Calculated properties

At the r²SCAN+D3(BJ) level, Ti3CN2 in P-3m1 shows a density of states N(E) averaged over approximately E_F ± 0.2 eV of 0.371 states/eV per atom. At the PBE level, Cu (copper) (biaxial ε_∥ = +1.6%, (001) plane) shows a density of states N(E) averaged over approximately E_F ± 0.2 eV of 0.304 states/eV per atom, an average electron speed at the Fermi level of 10.89 10⁵ m/s, a direction-averaged Drude plasma frequency of 8.909 eV, an in-plane Drude plasma frequency of 8.922 eV, a ħω_p,c of 8.883 eV and a directionally averaged resistivity–mean free path product of 6.821 10⁻¹⁶ Ω m². When unstrained Cu (Fm-3m) is measured, the plasma energy is 9.3 eV (bulk, Drude parameter) and the plasma energy is 8.8 eV (Drude fit to optical data). According to LDA, RuAl in P-6m2 (on the lattice of RuCu) has a density of states N(E) averaged over approximately E_F ± 0.2 eV of 0.697 states/eV per atom and an average electron speed at the Fermi level of 5.773 10⁵ m/s. According to PBE, NbRh3 in Pm-3m has a density of states N(E) averaged over approximately E_F ± 0.2 eV of 0.592 states/eV per atom, an average electron speed at the Fermi level of 5.077 10⁵ m/s, a G_VRH of 148.6 GPa, an aggregate Young's modulus Y (VRH) of 372.9 GPa, a single-crystal elastic constant C11 of 400.6 GPa and a single-crystal elastic constant C12 of 180.3 GPa. According to PBE, InPd2Sb in P-6m2 has a density of states N(E) averaged over approximately E_F ± 0.2 eV of 0.540 states/eV per atom and an average electron speed at the Fermi level of 6.759 10⁵ m/s. According to PBEsol, tetragonal C3 Nb1 Ta1 Ti1 in #107 has a density of states N(E) averaged over approximately E_F ± 0.2 eV of 0.326 states/eV per atom, a G_VRH of 219.7 GPa, an aggregate Young's modulus Y (VRH) of 533.7 GPa, a single-crystal elastic constant C11 of 599.0 GPa, a single-crystal elastic constant C12 of 219.2 GPa and a single-crystal elastic constant C13 of 120.1 GPa. According to r2SCAN, Al in Fm-3m (at 2.5 GPa) has a density of states N(E) averaged over approximately E_F ± 0.2 eV of 0.339 states/eV per atom and an average electron speed at the Fermi level of 15.47 10⁵ m/s. According to PBEsol, tetragonal hafnium dihydride (biaxial ε_∥ = +0.8%, (001) plane) has a density of states N(E) averaged over approximately E_F ± 0.2 eV of 0.156 states/eV per atom, an average electron speed at the Fermi level of 5.306 10⁵ m/s, a direction-averaged Drude plasma frequency of 4.062 eV, an in-plane Drude plasma frequency of 4.028 eV, a ħω_p,c of 4.129 eV and a directionally averaged resistivity–mean free path product of 19.14 10⁻¹⁶ Ω m². According to PBE, PtCu3 in Pm-3m (remark: doubtful) has a density of states N(E) averaged over approximately E_F ± 0.2 eV of 0.458 states/eV per atom and an average electron speed at the Fermi level of 5.215 10⁵ m/s. At the LDA level, LuNi2Ga2 in I4/mmm shows a density of states N(E) averaged over approximately E_F ± 0.2 eV of 0.755 states/eV per atom. At the PBEsol level, C15 LaNi2 shows a density of states N(E) averaged over approximately E_F ± 0.2 eV of 0.587 states/eV per atom, a G_VRH of 35.06 GPa, an aggregate Young's modulus Y (VRH) of 95.61 GPa, a single-crystal elastic constant C11 of 154.9 GPa, a single-crystal elastic constant C12 of 97.42 GPa and a single-crystal elastic constant C44 of 40.03 GPa. At the PBE+SOC level, hexagonal Au1 Ge1 Lu1 in #186 (remark: doubtful) shows a density of states N(E) averaged over approximately E_F ± 0.2 eV of 0.135 states/eV per atom. According to r2SCAN, Zr3Al in Pm-3m has a density of states N(E) averaged over approximately E_F ± 0.2 eV of 0.708 states/eV per atom, an average electron speed at the Fermi level of 3.289 10⁵ m/s, a direction-averaged Drude plasma frequency of 3.752 eV and a directionally averaged resistivity–mean free path product of 14.60 10⁻¹⁶ Ω m². At the vdW-DF-C09 level, C15 CaPd2 in #227 shows a density of states N(E) averaged over approximately E_F ± 0.2 eV of 0.535 states/eV per atom. At the rev-vdW-DF2 level, B2 rhodium aluminide in #221 (under 3 GPa) shows a density of states N(E) averaged over approximately E_F ± 0.2 eV of 0.255 states/eV per atom and an average electron speed at the Fermi level of 5.589 10⁵ m/s. At the r2SCAN level, hexagonal close-packed lutetium (uniaxial [0001] strain of +1%) shows a density of states N(E) averaged over approximately E_F ± 0.2 eV of 1.686 states/eV per atom, an average electron speed at the Fermi level of 2.992 10⁵ m/s, a direction-averaged Drude plasma frequency of 4.052 eV, an in-plane Drude plasma frequency of 3.331 eV, a ħω_p,c of 5.202 eV and a directionally averaged resistivity–mean free path product of 10.06 10⁻¹⁶ Ω m². At the r2SCAN level, HfZrC2 in P-6m2 shows a density of states N(E) averaged over approximately E_F ± 0.2 eV of 0.080 states/eV per atom. At the PBEsol+SOC level, IrO2 in P42/mnm (at 4.5 GPa) shows a density of states N(E) averaged over approximately E_F ± 0.2 eV of 0.443 states/eV per atom. At the LDA level, tetragonal Al1 Nb3 Ru2 in #123 shows a density of states N(E) averaged over approximately E_F ± 0.2 eV of 0.779 states/eV per atom. According to PBE, fcc lanthanum in #225 (biaxial ε_∥ = +2%, (001) plane) has a density of states N(E) averaged over approximately E_F ± 0.2 eV of 1.974 states/eV per atom, an average electron speed at the Fermi level of 3.947 10⁵ m/s, a direction-averaged Drude plasma frequency of 5.116 eV, an in-plane Drude plasma frequency of 5.125 eV, a ħω_p,c of 5.098 eV and a directionally averaged resistivity–mean free path product of 8.149 10⁻¹⁶ Ω m². At the PBEsol+SOC level, rhombohedral Si2 Ta1 Zr1 in #166 shows a density of states N(E) averaged over approximately E_F ± 0.2 eV of 0.591 states/eV per atom and an average electron speed at the Fermi level of 4.202 10⁵ m/s. At the LDA level, orthorhombic Ba1 Sn1 in #63 shows a density of states N(E) averaged over approximately E_F ± 0.2 eV of 0.434 states/eV per atom and an average electron speed at the Fermi level of 2.995 10⁵ m/s. At the rev-vdW-DF2 level, tetragonal lanthanum dicarbide in #139 shows a density of states N(E) averaged over approximately E_F ± 0.2 eV of 0.338 states/eV per atom and an average electron speed at the Fermi level of 7.272 10⁵ m/s. At the LDA level, C40 VSi2 in P6422 shows a density of states N(E) averaged over approximately E_F ± 0.2 eV of 0.574 states/eV per atom.